Simulation summary

| Compound | Space group | System | experiment | Method | Remark | Result |
|---|---|---|---|---|---|---|
| wurtzite ZnSe | - | at a pressure of 2 GPa | ZnSe (wurtzite, P63mc) at ambient pressure: band gap = 2.8 eV (0 K, direct) | HSE06@PBE | - | computed direct band gap 2.483 eV |
| PrNi2Si2 | I4/mmm | - | - | PBE | - | lowest zone-center optical phonon frequency (negative if imaginary) 106.4 cm^-1 |
| antifluorite Na2S | Fm-3m | +1.6% biaxial strain in the (001) plane | unstrained Na2S (Fm-3m): volume = 23.39 Å³/atom (diffraction) | PBE | - | average volume per atom 24.1 Å³ per atom |
| NbWCr2N2 | P4/nmm | -1.5% biaxial strain in the (100) plane | - | r²SCAN | - | density of states within about 0.4 eV of the Fermi energy 0.380 states/eV per atom; ΔE vs. the undeformed cell 8.565 meV per atom; mean biaxial stress (tension positive) -8.673 GPa |
| Hf2TaNbC4 | C2/m | -1.5% biaxial strain in the (001) plane, other dimensions held | - | BLYP | - | density of states within about 0.2 eV of the Fermi energy 0.292 states/eV per atom |
| NbSSe | - | ultrathin sheet | - | LDA | - | lowest zone-center optical phonon frequency (negative if imaginary) 160.1 cm^-1 |
| NbCrSe2 | P-6m2 | - | - | PBEsol | not the ground state | average volume per atom 20.3 Å³ per atom |
| InCu7O4 | C2/m | (001) in-plane biaxial strain of -3% | - | HSE06+D3(BJ) | - | computed VBM–CBM gap 1.04 eV |
| SrTaNb2C6 | Cm | -3.6% biaxial strain in (010), no Poisson relaxation | - | r²SCAN | - | density of states within about 0.2 eV of the Fermi energy 0.357 states/eV per atom |
| B20 CoGe | - | - | - | PBEsol | - | Voigt–Reuss–Hill shear modulus 88.23 GPa; Young's modulus E in the Hill approximation 228.4 GPa; stiffness matrix element C11 288.2 GPa; stiffness matrix element C12 133.4 GPa; stiffness matrix element C44 96.28 GPa |
| ScAlIn2N4 | P2/m | (001) in-plane biaxial strain of +1% | - | PBE | - | computed VBM–CBM gap 0.68 eV |
| hexagonal close-packed La | - | (0001) in-plane biaxial strain of +0.8% | unstrained La (Fm-3m): volume = 37.13 Å³/atom (diffraction) | PET-OMat-S (machine-learned potential) | - | average volume per atom 38.0 Å³ per atom |